Within SevenNet-l3i5 (machine-learned potential), ZrRhAl5 (P4/mmm) (-2.4% biaxial strain in the (100) plane) is found to have a volume of 16.9 Å³/atom.
Within MACE-MPA-0+D3(BJ) (machine-learned potential), C2H18CdN2O12S2 (P-1, triclinic) (at 1 GPa) is found to have a volume of 8.9 Å³/atom. In the lab, C2H18CdN2O12S2 (P-1) at ambient pressure shows a volume of 9.09 Å³/atom (293 K, diffraction).
LiNbIrAl (F-43m) was studied in PET-OMat-S+D3(BJ) (machine-learned potential), where its volume equals 14.2 Å³/atom.
Within r2SCAN, Hg2Zn5Se7 (I-4m2, tetragonal) is found to have a volume of 24.5 Å³/atom.